{"compound": "MnPt₅P", "space_group": "P4/mmm", "method": "LAK", "mean density of states in a window of roughly ±0.4 eV centred on EF [states/eV per atom]": 0.387, "DOS spin polarization near EF [%]": 14.27, "highest spin magnetic moment among all atomic sites [μ_B]": 4.170, "measured": "ordered moment = 3.051 μB (for Mn, 9 K, powder neutron diffraction)"}
{"compound": "La2VPt3Si4", "space_group": "P-4m2", "system": "neutral Si-on-Pt antisite (5-fold site), 30-atom cell", "method": "HSE06", "mean density of states in a window of roughly ±0.4 eV centred on EF [states/eV per atom]": 0.311, "DOS spin polarization near EF [%]": 5.00, "net magnetic moment of the simulation cell (spin only) [μ_B]": 7.555, "highest spin magnetic moment among all atomic sites [μ_B]": 2.329}
{"compound": "RhGa₄Al", "space_group": "I4/mcm", "system": "substitutional Sn on the Al site, 1 out of 4", "method": "BEEF-vdW", "mean density of states in a window of roughly ±0.4 eV centred on EF [states/eV per atom]": 0.358}
{"compound": "W3Mo", "space_group": "I4/mmm", "method": "r2SCAN", "mean density of states in a window of roughly ±0.4 eV centred on EF [states/eV per atom]": 0.469}
{"compound": "LaRh3Ga2", "space_group": "P6/mmm", "method": "r²SCAN+SOC", "mean density of states in a window of roughly ±0.4 eV centred on EF [states/eV per atom]": 0.484}
{"compound": "Mg2NbRh4In", "space_group": "P4/mmm", "system": "Ga substituting for In, 1 in 4", "method": "HSE06", "mean density of states in a window of roughly ±0.4 eV centred on EF [states/eV per atom]": 0.217}
{"compound": "Zr₄SiGe₇", "space_group": "Cm", "method": "r²SCAN+SOC", "mean density of states in a window of roughly ±0.4 eV centred on EF [states/eV per atom]": 0.292, "ZrSi₂–ZrGe₂ mixing energy (Cmcm endmembers as reference) [meV/atom]": 5.874}
{"compound": "In₃Ga₂PSb₄", "space_group": "Imm2", "method": "vdW-DF2", "mean density of states in a window of roughly ±0.4 eV centred on EF [states/eV per atom]": 0.080}
{"compound": "FePd₅Sb", "space_group": "P4/mmm", "method": "PBEsol", "mean density of states in a window of roughly ±0.4 eV centred on EF [states/eV per atom]": 0.534, "highest spin magnetic moment among all atomic sites [μ_B]": 3.424}
{"compound": "La₃Cu₄P₄", "space_group": "Immm", "system": "neutral missing La atom (14-fold site), 33-site supercell", "method": "PBEsol", "mean density of states in a window of roughly ±0.4 eV centred on EF [states/eV per atom]": 0.339}
{"compound": "CaIrSn₃", "space_group": "I4mm", "system": "neutral H interstitial defect, 25-site supercell", "method": "r²SCAN+SOC", "mean density of states in a window of roughly ±0.4 eV centred on EF [states/eV per atom]": 0.341}
{"compound": "Ti₆NbBi", "space_group": "Amm2", "system": "substitutional Ag on the Bi site, 1 out of 4", "method": "PBEsol", "mean density of states in a window of roughly ±0.4 eV centred on EF [states/eV per atom]": 1.292}